First-principles data

| compound | space group | system | lab value | method | remark | result |
|---|---|---|---|---|---|---|
| TaMoS4 | P-6m2 | - | - | rev-vdW-DF2 | - | elastic constant C33 65.75 GPa; elastic constant C44 12.40 GPa |
| HgBaO2 | R-3m | - | - | r2SCAN+rVV10 | - | elastic constant C33 147.0 GPa; elastic constant C44 2.24 GPa; Poisson's ratio (Voigt–Reuss–Hill average) 0.423; polycrystalline longitudinal elastic wave velocity v_l 3.181 km/s; transverse wave speed c_T in a polycrystalline solid 1.160 km/s; Debye temperature derived from elastic moduli 137.1 K |
| GaBP2 | P-4m2 | - | - | GGA-PBE | - | elastic constant C33 217.0 GPa; elastic constant C44 97.58 GPa; Poisson's ratio (Voigt–Reuss–Hill average) 0.199; estimated Vickers hardness (empirical correlation) 12.38 GPa; polycrystalline longitudinal elastic wave velocity v_l 7.656 km/s; transverse wave speed c_T in a polycrystalline solid 4.695 km/s |
| SnAgLiSb2 | P-4m2 | - | - | WC | - | elastic constant C33 53.34 GPa; elastic constant C44 16.84 GPa |
| tetragonal BaO2 | I4/mmm | - | - | GGA-PBE | - | elastic constant C33 109.7 GPa; elastic constant C44 27.22 GPa; Poisson's ratio (Voigt–Reuss–Hill average) 0.278; polycrystalline longitudinal elastic wave velocity v_l 4.568 km/s; transverse wave speed c_T in a polycrystalline solid 2.534 km/s; Debye temperature derived from elastic moduli 325.4 K |
| MgSnS2 | P4/mmm | - | - | GGA-PBE | - | elastic constant C33 131.1 GPa; elastic constant C44 25.45 GPa; Poisson's ratio (Voigt–Reuss–Hill average) 0.260; polycrystalline longitudinal elastic wave velocity v_l 5.172 km/s; transverse wave speed c_T in a polycrystalline solid 2.947 km/s; Debye temperature derived from elastic moduli 349.2 K |
| YbMg2Sb2 | P-3m1 | - | - | r²SCAN | - | elastic constant C33 79.55 GPa; elastic constant C44 33.65 GPa; Poisson's ratio (Voigt–Reuss–Hill average) 0.219; polycrystalline longitudinal elastic wave velocity v_l 3.998 km/s; transverse wave speed c_T in a polycrystalline solid 2.397 km/s; Debye temperature derived from elastic moduli 260.0 K |
| Pt5InPb | P4/mmm | - | - | GGA-PBE | - | elastic constant C33 203.2 GPa; elastic constant C44 52.66 GPa; Poisson's ratio (Voigt–Reuss–Hill average) 0.353; polycrystalline longitudinal elastic wave velocity v_l 3.621 km/s; transverse wave speed c_T in a polycrystalline solid 1.725 km/s; Debye temperature derived from elastic moduli 218.1 K |
| defect chalcopyrite zinc selenogallate | I-4 | - | - | GGA-PBE | - | elastic constant C33 59.96 GPa; elastic constant C44 31.92 GPa; Poisson's ratio (Voigt–Reuss–Hill average) 0.236; polycrystalline longitudinal elastic wave velocity v_l 3.724 km/s; transverse wave speed c_T in a polycrystalline solid 2.189 km/s; Debye temperature derived from elastic moduli 246.8 K |
| GeSi5 | P3m1 | - | - | GGA-PBE | - | elastic constant C33 183.1 GPa; elastic constant C44 56.94 GPa |
| AlIn2Sb3 | P3m1 | - | - | r²SCAN | - | elastic constant C33 92.62 GPa; elastic constant C44 22.81 GPa; Poisson's ratio (Voigt–Reuss–Hill average) 0.272; estimated Vickers hardness (empirical correlation) 3.893 GPa; polycrystalline longitudinal elastic wave velocity v_l 3.972 km/s; transverse wave speed c_T in a polycrystalline solid 2.225 km/s |
| AlBP2 | P-4m2 | - | - | GGA-PBE | - | elastic constant C33 230.5 GPa; elastic constant C44 89.19 GPa; Poisson's ratio (Voigt–Reuss–Hill average) 0.220; estimated Vickers hardness (empirical correlation) 11.44 GPa; polycrystalline longitudinal elastic wave velocity v_l 9.029 km/s; transverse wave speed c_T in a polycrystalline solid 5.412 km/s |
| hexagonal-diamond germanium | - | initial structure: lonsdaleite | - | GGA-PBEsol | doubtful | elastic constant C33 145.0 GPa |
| Ru2Ni | P-3m1 | - | - | GGA-PBEsol | - | elastic constant C33 552.1 GPa; elastic constant C44 121.0 GPa; Poisson's ratio (Voigt–Reuss–Hill average) 0.287; polycrystalline longitudinal elastic wave velocity v_l 6.487 km/s; transverse wave speed c_T in a polycrystalline solid 3.548 km/s; Debye temperature derived from elastic moduli 506.6 K |
| CaZnO2 | P3m1 | at 0.5 GPa | - | GGA-PBE | - | elastic constant C33 118.5 GPa; elastic constant C44 20.95 GPa; Poisson's ratio (Voigt–Reuss–Hill average) 0.384; polycrystalline longitudinal elastic wave velocity v_l 5.694 km/s; transverse wave speed c_T in a polycrystalline solid 2.473 km/s; Debye temperature derived from elastic moduli 336.8 K |
| Lu3InN4 | I4/mmm | - | - | r²SCAN | - | elastic constant C33 336.9 GPa; elastic constant C44 139.8 GPa; Poisson's ratio (Voigt–Reuss–Hill average) 0.209; polycrystalline longitudinal elastic wave velocity v_l 5.743 km/s; transverse wave speed c_T in a polycrystalline solid 3.482 km/s; Debye temperature derived from elastic moduli 484.7 K |
| AlIn5N6 | P31m | - | - | GGA-PBEsol | - | elastic constant C33 248.6 GPa; elastic constant C44 55.11 GPa; Poisson's ratio (Voigt–Reuss–Hill average) 0.313; estimated Vickers hardness (empirical correlation) 9.392 GPa; polycrystalline longitudinal elastic wave velocity v_l 5.912 km/s; transverse wave speed c_T in a polycrystalline solid 3.084 km/s |
| HgZn2SeTe2 | I-4m2 | - | - | r²SCAN | - | elastic constant C33 67.56 GPa; elastic constant C44 28.21 GPa; Poisson's ratio (Voigt–Reuss–Hill average) 0.315; polycrystalline longitudinal elastic wave velocity v_l 3.486 km/s; transverse wave speed c_T in a polycrystalline solid 1.812 km/s; Debye temperature derived from elastic moduli 197.5 K |
| SnMoSi | P3212 | - | - | r2SCAN+D3(BJ) | - | elastic constant C33 352.8 GPa; elastic constant C44 111.1 GPa |
| O3-lithium cobalt dioxide | - | - | Poisson's ratio 0.24 (pulse-echo ultrasound), longitudinal speed of sound 6.961 km/s (polycrystal, 95% dense, ultrasonic pulse-echo), transverse speed of sound 4.09 km/s (roughly, at 95% of full density, by pulse-echo ultrasound, on a textured polycrystal) | GGA-PBE | - | elastic constant C33 214.6 GPa; elastic constant C44 62.95 GPa; Poisson's ratio (Voigt–Reuss–Hill average) 0.247; polycrystalline longitudinal elastic wave velocity v_l 7.327 km/s; transverse wave speed c_T in a polycrystalline solid 4.247 km/s; Debye temperature derived from elastic moduli 694.2 K |
| InCaAs | P3m1 | - | - | GGA-PBE | - | elastic constant C33 47.17 GPa; elastic constant C44 20.71 GPa |
| Zr2CTl | P63/mmc | - | - | GGA-PBEsol | - | elastic constant C33 227.1 GPa; elastic constant C44 68.48 GPa; Poisson's ratio (Voigt–Reuss–Hill average) 0.235; polycrystalline longitudinal elastic wave velocity v_l 5.101 km/s; transverse wave speed c_T in a polycrystalline solid 3.003 km/s; Debye temperature derived from elastic moduli 377.6 K |
| wurtzite InP | P63mc | - | InP (F-43m): transverse speed of sound 3.1 km/s; InP (sphalerite, F-43m): Knoop hardness 535 kgf/mm² (H15 load); InP (zincblende, F-43m): Poisson's ratio 0.369 (single crystal, 300 K, stress and transverse strain within {111} plane, from measured elastic constants, ultrasonic wave velocities), longitudinal speed of sound 5.13 km/s (300 K) | r²SCAN | - | elastic constant C33 136.6 GPa; elastic constant C44 28.41 GPa; Poisson's ratio (Voigt–Reuss–Hill average) 0.286; estimated Vickers hardness (empirical correlation) 5.162 GPa; polycrystalline longitudinal elastic wave velocity v_l 4.923 km/s; transverse wave speed c_T in a polycrystalline solid 2.694 km/s |
| carbon | R-3 | - | C (cubic, Fd-3m): transverse speed of sound 12.304 km/s (0 K); C (diamond, Fd-3m): Poisson's ratio 0.07 (298 K), Vickers hardness 7000 kgf/mm², longitudinal speed of sound 18500 m/s | non-SCC DFTB (tight binding) | - | elastic constant C33 804.9 GPa; elastic constant C44 390.7 GPa; Poisson's ratio (Voigt–Reuss–Hill average) 0.071; estimated Vickers hardness (empirical correlation) 63.08 GPa; polycrystalline longitudinal elastic wave velocity v_l 16.16 km/s; transverse wave speed c_T in a polycrystalline solid 10.98 km/s |
| hexagonal gallium monophosphide | - | - | GaP (F-43m): Poisson's ratio 0.31 (single crystal), longitudinal speed of sound 6.32 km/s (298 K), transverse speed of sound 3.75 km/s; GaP (sphalerite, F-43m): Vickers hardness 940 kgf/mm², or 9.22 GPa (50 g load, square pyramid) | GGA-PBE | - | elastic constant C33 174.0 GPa; elastic constant C44 41.57 GPa; Poisson's ratio (Voigt–Reuss–Hill average) 0.227; estimated Vickers hardness (empirical correlation) 7.632 GPa; polycrystalline longitudinal elastic wave velocity v_l 5.976 km/s; transverse wave speed c_T in a polycrystalline solid 3.551 km/s |
| r-boron nitride | - | - | - | DFT-LDA | - | elastic constant C33 29.15 GPa; elastic constant C44 6.33 GPa |
| wurtzite zinc telluride | - | - | ZnTe (F-43m): Poisson's ratio 0.3, longitudinal speed of sound 3.8 km/s (298 K), Debye temperature 230 K (calorimetric, low-temperature heat capacity) | PBE+D3(BJ) | - | elastic constant C33 94.89 GPa; elastic constant C44 18.38 GPa; Poisson's ratio (Voigt–Reuss–Hill average) 0.305; polycrystalline longitudinal elastic wave velocity v_l 3.764 km/s; transverse wave speed c_T in a polycrystalline solid 1.993 km/s; Debye temperature derived from elastic moduli 217.1 K |
| ordered Ta0.5Nb0.5Se4 | P422 | - | - | GGA-PBE | - | elastic constant C33 127.1 GPa; elastic constant C44 25.21 GPa |
| PbSi3Ge4 | P-4m2 | - | - | GFN1-xTB (tight binding) | - | elastic constant C33 97.84 GPa; elastic constant C44 34.25 GPa |
| GaInCu2O4 | P-3m1 | - | - | GGA-PBE | - | elastic constant C33 368.4 GPa; elastic constant C44 23.16 GPa; Poisson's ratio (Voigt–Reuss–Hill average) 0.356; polycrystalline longitudinal elastic wave velocity v_l 5.535 km/s; transverse wave speed c_T in a polycrystalline solid 2.620 km/s; Debye temperature derived from elastic moduli 374.6 K |
| W2S3Se | P3m1 | - | - | GFN1-xTB (tight binding) | - | elastic constant C33 83.98 GPa; elastic constant C44 14.01 GPa; Poisson's ratio (Voigt–Reuss–Hill average) 0.241 |
| ScGe2SbTe5 | P3m1 | - | - | rVV10 | - | elastic constant C33 65.75 GPa; elastic constant C44 26.06 GPa |